Calculations on La6Zn4AlGa in I4/mmm with r2SCAN+SOC yield an average volume per atom of 26.7 Å^3/atom.
With optB88-vdW, we obtain for Co2Al3 in P-3m1, trigonal an average volume per atom of 13.6 Å^3/atom.
With r²SCAN, we obtain for SrAgSCl in P4/nmm, tetragonal (-1.2% [001] uniaxial strain) an average volume per atom of 23.0 Å^3/atom.
With HSE, we obtain for Al2Si2S5O in Cm, monoclinic an average volume per atom of 17.5 Å^3/atom.
Calculations on RuRh4Co5 in P4/mmm with HSEsol yield an average volume per atom of 12.8 Å^3/atom.
Calculations on W3Si4 in I4/mmm with LDA yield an average volume per atom of 13.5 Å^3/atom.
Calculations on TiTe in Pnma, orthorhombic with HSE yield an average volume per atom of 21.2 Å^3/atom. As measured, TiTe (P63/mmc) has a volume of 20.34 Å³/atom (diffraction).
Calculations on CsNa2YCl6 in R3, rhombohedral with r²SCAN yield an average volume per atom of 29.6 Å^3/atom.
Calculations on CeCuGe in P6_3/mmc, hexagonal ((0001) in-plane biaxial strain of -0.8%) with HSE yield an average volume per atom of 21.3 Å^3/atom. In the lab, unstrained CeCuGe (P63/mmc) shows a volume of 21.15 Å³/atom (diffraction).
Calculations on Ca3N2 in C2/m, monoclinic with r2SCAN+D4 yield an average volume per atom of 17.0 Å^3/atom.
With GGA-PBEsol, we obtain for Hf2Si in I4/mcm (+1% uniaxial strain along [110]) an average volume per atom of 18.3 Å^3/atom.
Calculations on Cs2Na3LiBiAs in Pm, monoclinic with GGA-PBEsol yield an average volume per atom of 34.7 Å^3/atom.
With SevenNet-l3i5 (machine-learned potential), we obtain for NbTa2Ru3 in Cmmm, orthorhombic an average volume per atom of 16.1 Å^3/atom.
With GAM, we obtain for LaYO2 in R-3m, rhombohedral an average volume per atom of 21.4 Å^3/atom.
Calculations on BaSe2S in P-42_1m, tetragonal with HISS yield an average volume per atom of 27.8 Å^3/atom.
With GFN1-xTB (tight binding), we obtain for In3AlP3Sb in R3m an average volume per atom of 25.7 Å^3/atom.
Calculations on InGaPSb in R3m, rhombohedral with r²SCAN yield an average volume per atom of 27.3 Å^3/atom.
With r2SCAN+D3(BJ)-ATM, we obtain for Ba2N2Cl in C2/c, monoclinic an average volume per atom of 23.3 Å^3/atom.
With r2SCAN+rVV10, we obtain for MnCoNi3 in Cm, monoclinic an average volume per atom of 11.1 Å^3/atom.
With HSE, we obtain for Ag2ScGaSe4 in I-4, tetragonal an average volume per atom of 26.5 Å^3/atom.
Calculations on SrCrO4 in I4_1/amd, tetragonal with PET-MAD-S 1.6 (machine-learned potential) yield an average volume per atom of 15.4 Å^3/atom. In experiments on SrCrO4 (P21/c), the volume is 14.26 Å³/atom (diffraction).
Calculations on CdZn4Se4Te in Imm2 (at 0.5 GPa) with Stillinger-Weber (force field) yield an average volume per atom of 24.6 Å^3/atom.
Calculations on ordered Si0.5Ge0.1Sn0.4 in I-4m2, tetragonal (at 4 GPa) with r²SCAN yield an average volume per atom of 24.7 Å^3/atom.
Calculations on ordered Ge0.5Si0.5C in R3m, rhombohedral (at 10 GPa) with GFN1-xTB (tight binding) yield an average volume per atom of 11.6 Å^3/atom.